DFT results

DFT (r2SCAN) gives CoIr$_5$Si$_3$ (I$\bar{4}$m2, tetragonal) (remark: doubtful) a formation energy of -0.45 eV per atom.
DFT (r2SCAN) predicts that Ta$_5$AgIn$_4$ (P4/mmm, tetragonal) (at 8 GPa) (remark: doubtful) has a reflectance at 589 nm of 56.38 %, a refractive index at 589 nm of 2.349 and an extinction coefficient at 589 nm of 3.213.
DFT (LDA) predicts that YMnFeGe2 (I-4m2) has a volume of 15.3 Å³ per atom.
Measurements on MoAl5 (R-3c) find a volume of 15.47 Å³/atom (diffraction). TM gives MoAl5 (R32) a volume of 15.0 Å³ per atom.
mTASK gives Ca$_2$SnBiO$_6$ (R3, rhombohedral) a density of states within about 0.2 eV of the Fermi level of 0.228 states/eV per atom.
TASK gives C$_4$H$_4$Cl$_2$ (P$\bar{1}$, triclinic) (at 3 GPa) an electron effective mass of 0.99 electron masses.
r2SCAN+D3(BJ) predicts that alpha-BeBr$_2$ has a hole mass (harmonic mean over directions) of 2.450 m_e.
DSH gives ordered SrSe$_{0.25}$Te$_{0.75}$ (Cmmm, orthorhombic) (-2.4% uniaxial strain along [100]) a calculated band gap of 2.87 eV.
v2-sregTM predicts that MnPd$_5$As (P4/mmm, tetragonal) (-3% biaxial strain in the (001) plane) (remark: not the ground state) has a density of states within about 0.4 eV of the Fermi level of 0.406 states/eV per atom and a largest spin moment on one atom of 4.017 μB.
DFT-PBEsol gives MgCd$_3$SeTe$_3$ (P3m1, trigonal) (remark: without LO-TO splitting) a highest zone-center phonon of 263 cm⁻¹.
DFT-PBEsol predicts that YPt2Ge2 (I4/mmm) has a density of states within about 0.2 eV of the Fermi level of 0.548 states/eV per atom.
r2SCAN+D3(BJ) gives C$_{14}$H$_{14}$Cl$_2$HgN$_2$O (P$\bar{1}$, triclinic) (remark: doubtful) a hole mass (harmonic mean over directions) of 2.947 m_e.